{"compound": "rhombohedral Pb5C4Ge", "space_group": "R3m", "method": "PET-MAD-S 1.6 (machine-learned potential)", "remark": "without LO-TO splitting", "top optical phonon [cm⁻¹]": 488}
{"compound": "rhombohedral CdPbSeTe", "space_group": "R3m", "method": "MACE-MPA-0 (machine-learned potential)", "energy of formation [eV per atom]": -0.4}
{"compound": "orthorhombic Cs4HFBr2", "space_group": "Cmmm", "system": "-3.6% biaxial strain in the (010) plane", "method": "CHGNet 0.3.0+D3(BJ) (machine-learned potential)", "volume [Å³ per atom]": 35}
{"compound": "tetragonal Bi2TiAlO6", "space_group": "P4/mmm", "method": "r2SCAN meta-GGA", "volume [Å³ per atom]": 11}
{"compound": "rhombohedral Al3GaH12", "space_group": "R-3m", "method": "PBEsol+D3", "volume [Å³ per atom]": 12}
{"compound": "cotunnite (PbCl2)", "space_group": "Pnma", "system": "+2.25% biaxial strain in the (010) plane", "method": "DFT-LDA", "remark": "doubtful", "hole mass (harmonic mean over directions) [m_e]": 2.008}
{"compound": "h-BN", "space_group": "P63/mmc", "system": "at 2 GPa", "method": "HSE06@PBE", "calculated band gap [eV]": 4.5, "expt.": "BN (hexagonal, P63/mmc) at ambient pressure: band gap 5.9 eV"}
{"compound": "triclinic TiGeSi2N4O2", "space_group": "P1", "system": "-1% uniaxial strain along [010]", "method": "DFT-LDA", "remark": "doubtful", "mean electron mass [electron masses]": 1.34}
{"compound": "HfMoAs4", "space_group": "Cm", "method": "PET-OMat-S (machine-learned potential)", "energy of formation [eV per atom]": -0.4}
{"compound": "tetragonal SrCaZrTiO6", "space_group": "P-42c", "method": "DFT-LDA", "hole mass (harmonic mean over directions) [m_e]": 1.100}
{"compound": "trigonal Al3P2As", "space_group": "P-3m1", "method": "PET-OMAD-S (machine-learned potential)", "volume [Å³ per atom]": 17}
{"compound": "rhombohedral Li2CdZnF6", "space_group": "R3", "method": "SevenNet-0 (machine-learned potential)", "volume [Å³ per atom]": 12}
{"compound": "tetragonal NaSr2SiI", "space_group": "P4mm", "system": "-2% uniaxial strain along [001]", "method": "r2SCAN meta-GGA", "lowest optical phonon at the zone centre (negative if imaginary) [cm⁻¹]": 43.23}
{"compound": "rhombohedral YAlO3", "space_group": "R-3c", "system": "-1.5% biaxial strain in the (0001) plane", "method": "PET-OMat-S (machine-learned potential)", "volume [Å³ per atom]": 10, "expt.": "unstrained YAlO3 (P63/mmc): volume 12.34 Å³/atom (diffraction)"}
{"compound": "rhombohedral RbBe2BO3F2", "space_group": "R32", "system": "on the lattice of KBe2BO3F2", "method": "DFT (PBE)", "lowest optical phonon at the zone centre (negative if imaginary) [cm⁻¹]": 77.43, "mean electronic relative permittivity": 2.248, "long-wavelength refractive index (mean over directions)": 1.499, "birefringence (extraordinary less ordinary index)": -0.082, "expt.": "unstrained RbBe2BO3F2 (R32): size of the birefringence 0.078 (at 400 nm)"}
{"compound": "Y2Sc4AlN7", "space_group": "I4mm", "method": "DFT (PBEsol)", "volume [Å³ per atom]": 12}
{"compound": "TiPtSe4", "space_group": "P-3m1", "system": "+2% biaxial strain in the (0001) plane", "method": "GFN1-xTB (tight binding)", "remark": "doubtful: it relaxed to a cell whose proportions differ from the given one's by over 8%", "density of states within about 0.2 eV of the Fermi level [states/eV per atom]": 0.873, "energy relative to the unstrained cell [meV/atom]": 5.478, "mean in-plane stress, positive in tension [GPa]": 2.117}
{"compound": "AlB2-type HfB2", "space_group": "P6/mmm", "method": "r2SCAN meta-GGA", "lowest optical phonon at the zone centre (negative if imaginary) [cm⁻¹]": 447.5}
{"compound": "trigonal Hf5TaC4", "space_group": "P-3m1", "method": "WC", "remark": "doubtful: the k-mesh, or the interpolation on it, may be too coarse", "density of states within about 0.2 eV of the Fermi level [states/eV per atom]": 0.357}
{"compound": "tetragonal TaRuCo2", "space_group": "P4/mmm", "system": "+1.8% shear strain between [110] and [001]", "method": "DFT-LDA", "density of states within about 0.2 eV of the Fermi level [states/eV per atom]": 1.004, "mean Fermi velocity [10⁵ m/s]": 3.363, "energy relative to the unstrained cell [meV/atom]": 2.458, "shear stress [GPa]": 3.587}
{"compound": "Zn2PBr", "system": "sheet, -1.5% uniaxial strain along a shortest lattice vector", "method": "DFT (PBEsol)", "remark": "doubtful", "ionization potential [eV]": 4.2}
{"compound": "alpha-Zr", "method": "DFT (PBEsol)", "density of states within about 0.2 eV of the Fermi level [states/eV per atom]": 1.132, "mean Fermi velocity [10⁵ m/s]": 3.246, "shear modulus (Hill average) [GPa]": 31.68, "Young's modulus (Hill average) [GPa]": 85.86, "energy relative to the P6/mmm structure [meV/atom]": 9.89, "Poisson's ratio (Hill average)": 0.355, "expt.": "shear modulus 37.5 GPa (298 K, ultrasonic sound velocities), Young's modulus 98 GPa (hcp), Poisson's ratio 0.323 (298 K, ultrasonic sound velocities)"}
{"compound": "Li2BiSbO6", "space_group": "R3", "method": "PBE0@PBE", "calculated band gap [eV]": 4.0}
{"compound": "rhombohedral GeSc2Se2Te2", "space_group": "R-3m", "system": "at 4 GPa", "method": "DFT-LDA", "volume [Å³ per atom]": 24}
{"compound": "β-ZrNCl", "system": "at 1.5 GPa", "method": "PBE+D3(BJ)", "lattice constant a [Å]": 3.588, "lattice constant c [Å]": 26.90, "density [g/cm³]": 4.673, "mean distance to the nearest neighbour [Å]": 2.326, "shortest distance from N to its first shell of neighbours [Å]": 2.121, "longest distance from N to its first shell of neighbours [Å]": 2.168, "expt.": "ZrNCl (R-3m) at ambient pressure: a = 3.604, c = 27.672 Å (diffraction)"}
{"compound": "α-Si3N4", "space_group": "P31c", "system": "-1% biaxial strain in the (0001) plane", "method": "DFT (PBE)", "lattice constant a [Å]": 7.731, "lattice constant c [Å]": 5.692, "density [g/cm³]": 3.163, "mean distance to the nearest neighbour [Å]": 1.733, "shortest distance from N to its first shell of neighbours [Å]": 1.728, "longest distance from N to its first shell of neighbours [Å]": 1.756, "expt.": "unstrained Si3N4 (α, P31c): a = 7.748, c = 5.617 Å (polycrystal, X-ray diffraction), density 3.2 g/cm³ (ceramic, hot pressed)"}
{"compound": "trigonal W3MoSSe7", "space_group": "P3m1", "system": "+2% biaxial strain in the (0001) plane, other dimensions held", "method": "rev-vdW-DF2", "mean distance to the nearest neighbour [Å]": 2.537, "shortest distance from S to its first shell of neighbours [Å]": 2.451, "longest distance from S to its first shell of neighbours [Å]": 2.451}
{"compound": "AgPb", "space_group": "Pm-3m", "method": "DFT (PBEsol)", "density of states within about 0.2 eV of the Fermi level [states/eV per atom]": 0.341, "mean Fermi velocity [10⁵ m/s]": 11.51, "shear modulus (Hill average) [GPa]": 8.24, "Young's modulus (Hill average) [GPa]": 23.76, "elastic constant C11 [GPa]": 71.25, "elastic constant C12 [GPa]": 64.93}
{"compound": "C15 CaIr2", "space_group": "Fd-3m", "method": "DFT (PBEsol)", "remark": "without LO-TO splitting", "top optical phonon [cm⁻¹]": 238}
{"compound": "InWO3", "space_group": "Pm-3m", "system": "+1.5% uniaxial strain along [001], other dimensions held", "method": "DFT (PBE)", "remark": "doubtful", "density of states within about 0.2 eV of the Fermi level [states/eV per atom]": 0.241}
{"compound": "orthorhombic PbSrZr2O6", "space_group": "Amm2", "method": "DFT (PBE)", "density [g/cm³]": 6.471, "mean distance to the nearest neighbour [Å]": 2.135, "lattice constant a [Å]": 8.327, "lattice constant b [Å]": 5.888, "lattice constant c [Å]": 6.001, "mean distance from the Pb site to its 12 nearest neighbours [Å]": 3.004}
{"compound": "rhombohedral AsBN2", "space_group": "R3m", "method": "rev-vdW-DF2", "calculated smallest direct gap [eV]": 1.397}